First-principles data

| Crystal | Symmetry | Theory | Bulk modulus K [GPa] | expt. |
|---|---|---|---|---|
| fcc palladium | - | DFT-PBEsol | 205 | bulk modulus 190 GPa (powder, X-ray diffraction in a diamond anvil cell to 80 GPa) |
| Cd2ZnBr6 | P-3m1 | PET-OMAD-S+D3(BJ) (machine-learned potential) | 27 | - |